Simulation summary

In experiments on BaS (Fm-3m), the volume is 32.58 Å³/atom (diffraction). r²SCAN+rVV10 gives BaS (P63/mmc) a cell volume per atom of 32.1 A^3/atom.
r²SCAN+rVV10 shifted to the HSE06 gap gives K<sub>2</sub>SrThTe<sub>4</sub> (potassium strontium thorium telluride) (P2/m) a calculated excess of the optical onset over the energy gap of 0.75 eV, a photon energy at which the direct absorption coefficient reaches 10 μm⁻¹ of 2.92 eV, an α<sub>dir</sub>(589 nm) of 0.016 per μm and a theoretical maximum power conversion efficiency of a 0.5 μm thick solar cell from direct absorption of 8.3 %.
r2SCAN gives V2MoPd9 (P4/mmm) an electronic density of states at the Fermi level N(E<sub>F</sub>) of 0.66 per eV per atom.
r²SCAN+rVV10 shifted to the HSE06 gap gives C<sub>5</sub>H<sub>6</sub>LiN<sub>3</sub>O<sub>3</sub> (P2<sub>1</sub>/c) a static refractive index n(0) of 1.81, a high-frequency dielectric constant of 3.26, a refractive index at 589 nm of 1.87, a long-wavelength refractive-index anisotropy of 0.346, a double refraction for 589 nm light of 0.416 and an Abbe number of 15.